According to r2SCAN+rVV10, Sn2RhTlS6 (P-31m) has an energy given off on taking up O2 of 4.20 eV per molecule and a mass that the first step takes up as O2 of 6.5 %.
According to GGA-PBE, SrB12 (Fm-3m) has a formation energy of -0.1 eV per atom.
At the r2SCAN meta-GGA level, CuFe3S5 (P21) shows a density of 3.61 g/cm³, an energy above competing phases of 38 meV/atom and a cohesive energy of 4.13 eV/atom.
At the r2SCAN, on the structure from HSE06 level, MgB2C2 (Pnnm) shows an electronic permittivity in r2SCAN of 7.70.
At the r2SCAN meta-GGA level, Ta3MnN4 (P2/c) shows a largest atomic moment of 3.97 μB, a magnetisation of 0.01 T and a size of the spin polarisation at Fermi level of 18 %.
At the r2SCAN meta-GGA level, Gd4KO2N3 (R-3m) shows a formation energy of -2.2 eV per atom.
According to r2SCAN meta-GGA, NiCrB (Pnma) (non-spin-polarized) has a formation energy of -0.2 eV per atom.
At the r2SCAN meta-GGA level, AuGd2 (Pnma) shows a largest atomic moment of 7.18 μB and a size of the spin polarisation at Fermi level of 0.0 %.
According to GGA-PBE, Pt5CeSb (R-3) has a formation energy of -0.7 eV per atom.
At the r2SCAN meta-GGA level, Mn6FeGaN2 (Fm-3m) shows a density of 6.63 g/cm³, an energy above competing phases of 34 meV/atom, a cohesive energy of 3.97 eV/atom and a states at Fermi level of 0.42 per eV per atom.
At the HSE06 hybrid DFT level, Sc2K3Sb3 (C2/m) shows a calculated least direct gap of 1.62 eV.
At the r2SCAN meta-GGA level, Fe2Ba5Po2O6 (I4/mmm) shows a largest atomic moment of 3.60 μB, a magnetisation of 0.00 T, a size of the spin polarisation at Fermi level of 0.0 % and a lead of parallel spins over the best other order of -145 meV per magnetic atom.
According to r2SCAN meta-GGA, TiMg2H6 (Immm) has a volume of 8 Å³ per atom.
At the rev-vdW-DF2 level, Be2Sc (P63/mmc) shows a formation energy of -0.1 eV per atom.
According to r2SCAN meta-GGA, ThC7 (C2/m) has a formation energy of -0.1 eV per atom.
At the GGA-PBE level, L12-ordered Ni3Co shows a largest atomic moment of 1.77 μB, a magnetisation of 1.00 T, a size of the spin polarisation at Fermi level of 81 % and a lead of parallel spins over the best other order of 52 meV per magnetic atom. Experiment gives Co0.25Ni0.75 (alloy, fcc, Fm-3m) a saturation moment per atom of 0.876 μB (298 K). Experiment gives Ni3Co (alloy, Fm-3m) an ordered moment of 1.9 μB (for Co, neutron diffuse scattering).
At the r2SCAN+D4 level, Bi2Ge3Te6 (R3m) shows a density of 6.82 g/cm³ and a states at Fermi level of 0.09 per eV per atom. As measured, Bi2Ge3Te6 (R3m) has a density of 7.15 g/cm³ (directly measured density).
At the r2SCAN+rVV10 level, aluminium metaphosphate (Pnma) shows a density of 2.22 g/cm³, an energy above competing phases of 32 meV/atom and a cohesive energy of 5.64 eV/atom. When AlP3O9 (phase not stated) is measured, the density is 2.78 g/cm³ (298 K).
According to HSE06 hybrid DFT, Lu4Yb3O9 (C2/m) has a calculated band gap of 1.2 eV.
At the r2SCAN meta-GGA level, TcNbBaKO6 (F-43m) shows a formation energy of -2.6 eV per atom.
At the HSE06 hybrid DFT level, FeCuRbF7 (Pc) shows a band gap by HSE06 of 2.74 eV.
At the r2SCAN meta-GGA level, Gd2CaO4 (Fd-3m) shows a largest atomic moment of 6.86 μB, a magnetisation of 0.00 T and a lead of parallel spins over the best other order of -4 meV per magnetic atom.
At the r2SCAN meta-GGA level, Ta2Hf2O9 (P-1) shows a density of 10.73 g/cm³, an energy above competing phases of 15 meV/atom and a cohesive energy of 7.57 eV/atom.
At the GGA-PBE level, Ga3Mg2Y3 (P63/mcm) shows a volume of 24 Å³ per atom.
According to r2SCAN meta-GGA, CrRbH3 (P63/mmc) has a calculated band gap of 0.0 eV.
According to r2SCAN+rVV10, PtI3Cl (Cc) has a formation energy of -0.3 eV per atom.
According to r2SCAN+rVV10, LaCs3Sb2 (Ibam) has a formation energy of -0.8 eV per atom.
At the GGA-PBE level, Cu2Os6La6Br3 (P3m1) shows a formation energy of -0.6 eV per atom.
According to GGA-PBE, CoFeSc (P4122) has a density of 6.28 g/cm³, an energy above competing phases of -12 meV/atom, a cohesive energy of 5.01 eV/atom and a states at Fermi level of 0.79 per eV per atom.
At the r2SCAN+U level, VCrLiF6 (P-31c) shows a largest atomic moment of 2.48 μB, a magnetisation of 0.72 T and a lead of parallel spins over the best other order of 5.7 meV per magnetic atom.
At the r2SCAN meta-GGA level, AlCo2GeSi (P3m1) shows a bulk modulus of 180 GPa.
At the r2SCAN+rVV10 level, AlZr3N (Cmcm) shows a density of 6.01 g/cm³, an energy above competing phases of -44 meV/atom, a cohesive energy of 6.42 eV/atom and a states at Fermi level of 0.51 per eV per atom.